Compound  Space group  System  Method  Remark  Calculated band gap [eV]  observed
CrAu5  Cmmm, #65  (001) biaxial strain, ε = -2.25%  PBEsol+SOC  -  0.00  -
CaAg2TiS4  I-4, #82  -  RS-DDH+SOC  -  2.48  -
BaMg3Se4  Pm-3m  -  vdW-DF3-opt1  -  0.55  -
chalcopyrite AgAlSe2  I-42d, #122  -  DFT-HSE06  -  2.33  band gap = 2.55 eV
La2Se3  P-3m1, #164  -  DFT (LDA)  -  1.57  La2Se3 (I-43d): band gap = 2.3 eV
LaAgOS  Cmme, #67  -  WC  -  1.65  -
KAgF2  P6_3/mmc, #194  (11-20) biaxial strain, ε_∥ = +3%, ε_⊥ = 0  DFT-HSE06  -  3.60  -
TaNbBi2  Pmm2, #25  -  DFT-HSE06  -  0.00  -
HfV3  Fm-3m, #225  -  WC  -  0.00  -
wurtzite CdSe  P6_3mc, #186  uniaxial strain ∥ [11-20]: -2.25%, transverse dimensions constant  optB86b-vdW  -  0.46  unstrained CdSe (wurtzite, P63mc): band gap = 1.73 eV
K2PdSe2  Cmc2_1, #36  -  r²SCAN+D3(BJ)-ATM  -  1.19  -
Ca2NiSbO6  Fm-3m, #225  -  HSE12  -  0.00  -
TaNbMo6  P4/mmm, #123  (100) biaxial strain, ε_∥ = +2%, ε_⊥ = 0  DFT-r2SCAN  -  0.00  -
TaAsO5  P4/nmm, #129  uniaxially strained by -1.2% along [110]  DFT-HSE06  -  5.63  -
K4Ca2Cd2Bi3Sb  Fmm2  -  DFT-HSE06  -  0.75  -
ZrNb3C4  Cmmm, #65  -  DFT-HSE06  -  0.00  -
BaYSe2F  P4/mmm, #123  -  DFT-r2SCAN  -  1.98  -
Ca3Zn2Ga  P4/mmm  -1% biaxial strain in the (100) plane  DFT-r2SCAN  -  0.00  -
MnZn3Se4  P-42m, #111  -  N12  -  1.22  -
Mg2CdS3  Cc  -  DFT (LDA)  -  2.23  -
Sc3AlN4  Pmmn, #59  -  r²SCANh  doubtful  1.20  -
CaY2InS  P4/mmm, #123  at the lattice parameters of CaLa2InS  DFT-HSE06  -  0.00  -
CdHgZn2Se4  P-42m, #111  -  DD-r²SCANH  -  1.51  -
ZrAgInAl  Pmmm, #47  at the lattice parameters of ZrZnInAl  DFT-HSE06  -  0.00  -